- Lu2RuNi3 (space group R-3m): PET-OMat-S (machine-learned potential) V/N 15.3 Å3/atom
- BaCu2Sn2 (space group C2/m): HSEsol+SOC V/N 23.6 Å3/atom
- rhombohedral strontium lanthanum tantalum oxide (Sr2LaTaO6) (space group R-3): AM05 V/N 15.1 Å3/atom
- tetragonal titanium sulfide (TiS2) (space group P42/mnm): SCAN V/N 19.6 Å3/atom; vs lab value: TiS2 (C2/m): volume 39.12 Å³/atom (diffraction)
- monoclinic barium yttrium silver sulfide (Ba2YAg5S6) (space group C2/m), +0.5% biaxial strain in the (010) plane: PET-MAD-S 1.6 (machine-learned potential) V/N 23.5 Å3/atom
- CdHgSe2 (space group Cm): SevenNet-0+D3(BJ) (machine-learned potential) V/N 29.3 Å3/atom
- cubic TeF6 (space group Im-3m), at 8 GPa: CHGNet 0.3.0+D3(BJ) (machine-learned potential) V/N 13.9 Å3/atom
- orthorhombic TaNa3S2Se2 (space group Fmm2): PET-OMAD-S (machine-learned potential) V/N 24.0 Å3/atom
- rhombohedral InCdSbSe (space group R3m): r2SCAN V/N 32.2 Å3/atom
- orthorhombic RhNiMgIn intermetallic (space group Pmmm): PBEsol V/N 14.8 Å3/atom
- RuO2 (space group Pa-3): rev-vdW-DF2 V/N 9.5 Å3/atom; vs lab value: RuO2 (P42/mnm): volume 10.45 Å³/atom (diffraction)
- NaCl-type InSe, +0.75% biaxial strain in the (001) plane: PBEsol+SOC (remark: doubtful: the k-mesh, or the interpolation on it, may be too coarse) V/N 24.7 Å3/atom
- trigonal Si5C (space group P3m1): PET-OMAD-S (machine-learned potential) V/N 16.5 Å3/atom
- hexagonal Ni3Pb intermetallic (space group P63/mmc): r2SCAN V/N 13.3 Å3/atom
- ScBi2SbS6 (space group P1), +2.4% uniaxial strain along [001]: PBEsol V/N 25.6 Å3/atom
- tetragonal NaHS (space group I4/m), +1.2% biaxial strain in the (001) plane: PBEsol V/N 16.9 Å3/atom
- orthorhombic sodium lithium thallium iodide (Na2LiTlI4) (space group Cmmm), +0.5% biaxial strain in the (010) plane: PBEsol V/N 33.2 Å3/atom
- rhombohedral yttrium scandium aluminum nitride (Y2Sc2AlN5) (space group R-3m): r2SCAN+rVV10 V/N 12.0 Å3/atom
- orthorhombic cobalt indium germanide (Co3In2Ge2) (space group Immm): HSE06 V/N 14.7 Å3/atom
- trigonal HfTi2Zn3 intermetallic (space group P-3m1): r2SCAN+D3(BJ) V/N 15.8 Å3/atom
- MgS (space group P4/nmm): rev-vdW-DF2 V/N 20.4 Å3/atom; vs lab value: MgS (Fm-3m): volume 17.61 Å³/atom (diffraction)
- tetragonal gallium indium aluminum nitride (GaIn2AlN4) (space group I-4): PET-OMAD-S (machine-learned potential) V/N 13.0 Å3/atom
- orthorhombic YPt intermetallic (space group Cmcm): PBEsol V/N 21.5 Å3/atom
- monoclinic InAlHg4Sr2Si2 (space group C2): PBEsol V/N 23.3 Å3/atom
- delta′-NbN (space group P63/mmc), +0.5% biaxial strain in the (11-20) plane: SCAN V/N 10.7 Å3/atom; vs lab value: unstrained NbN (P63/mmc): volume 10.55 Å³/atom (diffraction)
- Mg5CdPt4Au2 (space group I4/mmm): PBEsol V/N 16.2 Å3/atom
- La5YAu4Zn2 (space group I4mm): PBEsol V/N 24.9 Å3/atom
- orthorhombic tin oxide (SnO2) (space group Pbca): optPBE-vdW V/N 11.5 Å3/atom; vs lab value: SnO2 (P42/mnm): volume 11.97 Å³/atom (diffraction)
- monoclinic SnCdAg2Te3Se (space group Cm): r2SCAN V/N 32.4 Å3/atom
- monoclinic hafnium rhenium tin sulfide (HfReSn2S8) (space group C2/m): HSEsol+SOC V/N 22.1 Å3/atom
- Ti2NbSi2 (space group P4/mbm), -1.5% uniaxial strain along [110]: PBEsol V/N 14.9 Å3/atom
- trigonal HgPb2S2Se (space group P-3m1): OFR2 V/N 24.8 Å3/atom